DFT results

NbMo3S2Se6 (P3m1, no. 156) / r2SCAN+D3(BJ) / mean atomic volume 20.1 Å^3/atom
ScV2Al4 (I4/mmm), at 8 GPa / TM / mean atomic volume 14.9 Å^3/atom
C14H12F4At2N2 (P21/c, no. 14) / optB88-vdW (remark: doubtful: it includes the strain energy of another functional's geometry) / ΔEf -0.27 eV per atom
CoIn2 (Fddd, no. 70), uniaxial strain ∥ [001]: -1.5% / PBEsol / mean atomic volume 17.5 Å^3/atom [experiment: unstrained CoIn2 (Fddd): volume 18.46 Å³/atom (diffraction)]
MnPb4 (Fmmm, no. 69), -2% (001) biaxial strain / r2SCAN (remark: not the ground state) / cell parameter a 6.576 Å / lattice constant b 6.593 Å / c 13.33 Å / crystallographic density Dx 10.16 g/cm3 / mean nearest-neighbour distance 2.917 Å / minimum first-shell distance around Pb 2.917 Å
CrPd5P (P4/mmm, no. 123) / PBEsol / density of states N(E) averaged over approximately EF ± 0.2 eV 0.746 states/eV per atom / spin polarization near EF 79.13 % / largest local spin magnetic moment μ_spin 3.140 μ_B / E_MAE (easy axis > 0) -0.010 meV per atom / E_MCA/V (easy axis positive) -0.111 MJ/m³ / local orbital moment on the most magnetic species 0.007 μ_B
CdNi2Al (P4/mmm, no. 123) / r2SCAN+rVV10 / mean atomic volume 13.1 Å^3/atom
RbKMoCl4Br2 (C2, no. 5) / PBEsol+DMFT / maximum PM-phase persistent d-shell moment 1.866 μ_B / maximum instantaneous local moment of a d shell 2.280 μ_B